DFT results

- hexagonal cadmium telluride, (10-10) surface plane, slab thickness = 16.2 Å: DFT-HSE06 calculated band-gap energy 1.8 eV [experiment: CdTe (P63mc): band gap = 1.47 eV (film, UV-Vis absorption)]
- MgZnO2 (space group R-3m), (11-20) surface, 4.6 Å film: PBE0@PBE calculated band-gap energy 2.6 eV [experiment: Mg0.5Zn0.5O (alloy): band gap = 4.5 eV (film, metastable solid solution)]
- Ga$_{6}$TeSe$_{3}$S$_{2}$ (space group Cm, #8): r2SCAN+rVV10 calculated band-gap energy 1.2 eV
- CoCuSbAs (space group P3m1): DFT-PBE calculated band-gap energy 0.0 eV
- Sc6InGaAl4N12 (space group P-1, #2): DFT-PBE calculated band-gap energy 1.2 eV
- ScRu, thin (110)-oriented layer, thickness ~9 Å, Hf replacing the outermost Sc atoms: PBE+SOC calculated band-gap energy 0.0 eV
- In$_{3}$GaP$_{2}$As$_{2}$ (space group Cm, #8), (010) surface plane, slab thickness = 8.3 Å: HSE06@PBE calculated band-gap energy 1.8 eV
- SnSiO4 (space group C2): DFT (LDA) calculated band-gap energy 2.9 eV
- cadmium metastannate (space group Pnma, #62), (001) surface plane, slab thickness = 11.1 Å: DFT-PBE calculated band-gap energy 0.6 eV [experiment: bulk CdSnO3 (Pnma): optical gap = 3.0 eV (at an unstated temperature)]
- Ba$_{2}$HfPbO$_{6}$ (space group P4/mmm, #123): DFT-PBE calculated band-gap energy 0.3 eV
- WMoSe$_{4}$ (space group Pmma, #51): HSE06@PBE calculated band-gap energy 1.3 eV [experiment: Mo0.5W0.5Se2 (monolayer, P63/mmc): optical gap = 1.57 eV (monolayer, 300 K, photoluminescence)]
- Ge$_{2}$Sb$_{2}$S$_{5}$ (space group P-3m1, #164), 2D form, 2 ML: HSE06@PBE calculated band-gap energy 0.8 eV
- AlInB$_{4}$N$_{6}$ (space group Cm, #8): rSCAN calculated band-gap energy 3.3 eV
- C40 chromium disilicide: DFT-PBEsol calculated band-gap energy 0.3 eV [experiment: band gap = 0.35 eV]
- ScIn2Al3N6 (space group P31m), (10-10) surface, 14.8 Å film: DFT-PBEsol calculated band-gap energy 1.7 eV
- calcium diazenide (space group I4/mmm, #139), (100) surface plane, slab thickness = 8.9 Å: DFT (LDA) calculated band-gap energy 0.0 eV